Computed values

CrB-type ScGa
functional: r2SCAN
a-axis lattice constant: 4.049 angstrom
b: 10.17 angstrom
c: 3.868 angstrom
D<sub>calc</sub>: 4.782 g/cm3
average nearest-neighbor distance ⟨d<sub>NN</sub>⟩: 2.698 angstrom
shortest nearest-neighbor distance: 2.535 angstrom
experimental value: a = 4.022, b = 10.205, c = 3.895 Å (diffraction, on the paper's own axes)

hexagonal Ru<sub>7</sub>Co<sub>3</sub> (P-6m2)
functional: r2SCAN
a-axis lattice constant: 2.671 angstrom
c: 20.74 angstrom

orthorhombic Sr<sub>2</sub>SnSe<sub>4</sub> (Ama2), P substitutional on Se (PSe) (4-fold site), 1 out of 16
functional: r2SCAN
a-axis lattice constant: 10.64 angstrom
b: 10.78 angstrom
c: 7.517 angstrom
mean dopant–nearest-neighbour distance: 2.494 angstrom
volume change per atom: -0.422 %

rhombohedral SnS<sub>2</sub> (R-3m), Pd substitutional on Sn (PdSn) (site 2 of 2), 1 out of 12
functional: r2SCAN+D3(BJ)
a-axis lattice constant: 3.648 angstrom
c: 53.04 angstrom
average bond length at the dopant site (6 nearest neighbors): 2.419 angstrom
volume change per atom: -1.655 %

cubic WRu<sub>2</sub>Al (Fm-3m)
functional: r2SCAN
a-axis lattice constant: 6.095 angstrom
D<sub>calc</sub>: 12.11 g/cm3
average nearest-neighbor distance ⟨d<sub>NN</sub>⟩: 2.639 angstrom
shortest nearest-neighbor distance: 2.639 angstrom

orthorhombic PtCuAl<sub>6</sub> (Pmmm)
functional: r2SCAN
a-axis lattice constant: 2.759 angstrom
b: 5.673 angstrom
c: 7.646 angstrom

VPt3 (Pm-3m)
functional: PBEsol
a-axis lattice constant: 3.868 angstrom
D<sub>calc</sub>: 18.25 g/cm3
average nearest-neighbor distance ⟨d<sub>NN</sub>⟩: 2.735 angstrom
average bond length from V to its 12 closest atoms: 2.735 angstrom
experimental value: a = 3.879 Å (diffraction)

MnFe6Co (I4/mmm), Ru substituting for Fe (next to 8 Fe), 1 in 24
functional: PBEsol
a-axis lattice constant: 5.589 angstrom
c: 5.632 angstrom
average bond length at the dopant site (8 nearest neighbors): 2.463 angstrom
volume change per atom: 1.215 %

tetragonal Mg<sub>2</sub>YGe<sub>2</sub> (I4/mmm), La substitutional on Y (LaY), 1 out of 5
functional: r2SCAN
a-axis lattice constant: 4.248 angstrom
c: 11.78 angstrom
average bond length at the dopant site (16 nearest neighbors): 3.455 angstrom
volume change per atom: 1.500 %

orthorhombic MgSiO<sub>3</sub> perovskite, Pb substitutional on Mg (PbMg), 1 out of 8
functional: HSE06
a-axis lattice constant: 4.972 angstrom
b: 6.981 angstrom
c: 4.865 angstrom
average bond length at the dopant site (8 nearest neighbors): 2.426 angstrom
volume change per atom: 4.446 %

tetragonal Ca<sub>2</sub>Pd<sub>3</sub>AuAl<sub>4</sub> (P-4m2), Zr substitutional on Ca (ZrCa), 1 out of 8
functional: r2SCAN
a-axis lattice constant: 4.312 angstrom
c: 10.20 angstrom
average bond length at the dopant site (16 nearest neighbors): 3.270 angstrom
volume change per atom: -1.607 %

triclinic Ba<sub>2</sub>CN<sub>2</sub>BrI (P1)
functional: HSE06
a-axis lattice constant: 4.683 angstrom
b: 5.650 angstrom
c: 8.640 angstrom
D<sub>calc</sub>: 4.182 g/cm3
average nearest-neighbor distance ⟨d<sub>NN</sub>⟩: 2.289 angstrom
average bond length from I to its 4 closest atoms: 3.532 angstrom

tetragonal Ca<sub>5</sub>GaGe<sub>2</sub> (I4/mcm), In substitutional on Ga (InGa), 1 out of 4
functional: r2SCAN
a-axis lattice constant: 7.776 angstrom
c: 15.03 angstrom
average bond length at the dopant site (8 nearest neighbors): 3.372 angstrom
volume change per atom: 1.057 %

wolframite-type ScTaO4 (P2/c), Hf substituting for Sc, 1 in 4
functional: r2SCAN
a-axis lattice constant: 4.803 angstrom
b: 5.711 angstrom
c: 5.140 angstrom

triclinic Y<sub>4</sub>HfZrO<sub>10</sub> (P-1)
functional: r2SCAN
a-axis lattice constant: 5.500 angstrom
b: 6.493 angstrom
c: 7.647 angstrom

rhombohedral Hf<sub>3</sub>Zr<sub>2</sub>Nb<sub>2</sub>N<sub>7</sub> (R3m), Sn substitutional on Hf (SnHf) (site 2 of 3), dopant: Sn, 11.1%
functional: PBEsol
a-axis lattice constant: 3.179 angstrom
c: 54.44 angstrom
average bond length at the dopant site (6 nearest neighbors): 2.238 angstrom
volume change per atom: 0.785 %